Calculated properties

## Ca2TiPt3Si4 in C222, Co substituting for Pt (4-fold site), 1 in 9
BEEF-vdW results
near-Fermi-level density of states (DOS, window half-width ≈ 0.4 eV): 0.545 states/eV per atom

## Rh₃CuAl₂ in P4/mmm, neutral vacant Al site, 24-atom cell, from the pure elements
DFT (r2SCAN) results
energy of formation: 4.26 eV

## ZnSnAsSb in Cc, (010) surface, 8.6 Å film
PET-OMAD-S (machine-learned potential) results
E_surf: 0.53 J/m²

## Ti₈C₅ in R3̄m, Zr replacing Ti (4-fold site), 12.5% Zr
DFT (LDA) results
near-Fermi-level density of states (DOS, window half-width ≈ 0.4 eV): 0.555 states/eV per atom

## BaSn₂Te₃ in Pmc2₁, neutral vacant Ba site, 24-atom cell, from the pure elements
DFT (PBEsol) results
energy of formation: 4.23 eV

## La₃MoW₂N₆ in C2/m
DFT (PBEsol) results
remark: doubtful: it relaxed to a cell whose proportions differ from the given one's by over 8%
E_f: -1.16 eV per atom

## ScBi₃O₆(010) in P2₁/c, 6.2 Å film
hybrid DFT (HSE06) results
electron affinity (EA): 2.82 eV

## In2Ga2BAs5 in I-4m2, (100) surface, 4.0 Å film
optB88-vdW results
remark: doubtful: it includes the strain energy of another functional's geometry
E_surf: 0.53 J/m²

## CoPtNi2Si5 in P3m1
r2SCAN+rVV10 results
near-Fermi-level density of states (DOS, window half-width ≈ 0.2 eV): 0.359 states/eV per atom

## orthorhombic PtSi in Pnma
MACE-MPA-0 (machine-learned potential) results
bulk elastic modulus: 193 GPa

## Nb₄Rh₅As₅ in I4̄
r2SCANh results
calculated largest Eg near the Fermi energy: 1.576 eV
calculated ε(lowest unoccupied) − ε(highest occupied): 1.576 eV

## Cd₄Hg₂S₃Te₃ in P1, neutral vacant Cd site (site 1 of 4), 24-atom cell, from the pure elements
TPSS results
remark: doubtful: it includes the strain energy of another functional's geometry
energy of formation: 2.18 eV

## Ca₃CrN₃(001) in Cmcm, 5.0 Å film
r2SCAN+rVV10 results
net magnetization: 0.14 Bohr magnetons per atom

## VFe2Pt3 in P4/mmm, (101) surface, 10.5 Å film
DFT (r2SCAN) results
remark: doubtful
E_surf: 2.27 J/m²

## PbCl2-type CaF₂
DFT (PBEsol) results
orientationally averaged effective hole mass (harmonic average): 2.153 m0

## TaPt2Si3, (010) film, about 9 Å thick (on the ordered crystal's own axes), with Ti for the outermost Ta
DFT (r2SCAN) results
near-Fermi-level density of states (DOS, window half-width ≈ 0.2 eV): 0.463 states/eV per atom

## MgNi4P2 in R-3m, (11-20) surface, 5.6 Å film
DFT (LDA) results
workfunction: 4.76 eV

## MgNi₂Si₂(100) in I4/mmm, 9.5 Å film
r2SCAN+rVV10 results
near-Fermi-level density of states (DOS, window half-width ≈ 0.2 eV): 0.412 states/eV per atom

## Ti4AuInN2 in P-6m2, neutral N vacancy, 32-atom cell
DFT (r2SCAN) results
near-Fermi-level density of states (DOS, window half-width ≈ 0.4 eV): 0.545 states/eV per atom

## wolframite-type FeMoO₄(001), 9.8 Å film
DFT (PBEsol) results
calculated energy gap: 0.00 eV

## Ag₂Al₃(101̄1) in R3̄m, 5.1 Å film
DFT (r2SCAN) results
workfunction: 4.30 eV

## RbLiSnCl6 in P312
DFT (PBEsol) results
E_f: -1.46 eV per atom

## Tl₂PbI₄ in C2/m
DFT (PBEsol) results
lowest zone-centre optic mode frequency (negative when imaginary): 23.28 1/cm

## In2PSb in I-42d
PET-OMAD-S (machine-learned potential) results
bulk elastic modulus: 53 GPa

## GeC in P4₂/mnm
DFT (r2SCAN) results
calculated energy gap: 2.49 eV

## 2H-WTe2 in P63/mmc
LDA+U results
calculated largest Eg near the Fermi energy: 0.660 eV
calculated ε(lowest unoccupied) − ε(highest occupied): 0.660 eV
experiment: WTe2 (Pmn21): band gap 0.07 eV (nanostructure, 1 layer, micro-focus laser ARPES at 30-40 K)

## La₂PdGa₁₀(101) in I4/mmm, 8.6 Å film
PET-OMat-S (machine-learned potential) results
E_surf: 0.74 J/m²

## Ti₄W(010) in P2₁/m, 4.6 Å film
r2SCAN+SOC results
workfunction: 4.36 eV

## Mn₂AuC(112̄0) in R3̄m, 4.3 Å film
DFT (r2SCAN) results
near-Fermi-level density of states (DOS, window half-width ≈ 0.2 eV): 0.446 states/eV per atom
spin polarization around the Fermi energy: -31.91 %
largest local magnetic moment (spin contribution): 3.422 μB

## Zr₈C₃N₅ in Cm, neutral vacant C site (site 3 of 3), 48-atom cell, from the pure elements
PET-OMAD-S (machine-learned potential) results
energy of formation: 1.47 eV

## FeCo₂Ni in P4/mmm, Cr replacing Fe, 1 in 8
SevenNet-0 (machine-learned potential) results
ΔE_sub: -0.11 eV

## ordered Ga₀.₆₂₅Al₀.₃₇₅Sb in Cmm2, Se replacing Sb (next to 3 Al and 1 Ga), 1 in 16
SCAN+rVV10 results
remark: doubtful: it includes the strain energy of another functional's geometry
ΔE_sub: -0.18 eV